According to PW91, HfTi3N4 in R-3m has an electronic DOS in a window of about ±0.2 eV centered on the Fermi energy of 0.390 states/eV per atom.

According to GGA-PBE, InB4P5 in Cm has a ΔH_f of -0.15 eV per atom.

According to GGA-PBE, NbTaN2 in Amm2 ([100] axis strained uniaxially by -0.5%) has an electronic DOS in a window of about ±0.4 eV centered on the Fermi energy of 0.188 states/eV per atom, a total energy per atom referenced to zero strain of 0.547 meV/atom and a uniaxial stress (tension positive) of -2.806 GPa.

At the HSE level, a 2D form of MoWSTe3 (remark: doubtful) shows an electron affinity of 3.26 eV.

As measured, unstrained GeSe (Pnma) has a smallest direct gap of 1.15 eV (single crystal, room-temperature absorption). At the GW (G0W0 from PBEsol) level, alpha-GeSe in Pnma (-4.5% uniaxial strain along [001], other dimensions held) shows a calculated E_g^dir of 0.874 eV.

Measurements on TiBaO3 (tetragonal, P4mm) find a smallest direct gap of 3.05 eV (single crystal, 298 K, from k^2 extrapolation, optical absorption edge). At the PBE0 level, orthorhombic TiBaO3 shows a calculated E_g^dir of 4.591 eV.

According to GGA-PBE, Fe6Y3Si2 in Im-3m has a net magnetization of 0.90 μ_B/atom.

At the r²SCAN level, a 2D form of PbO (uniaxial Δa/a_0 = +1%, with a the shortest lattice vector) shows an electron affinity of 1.86 eV.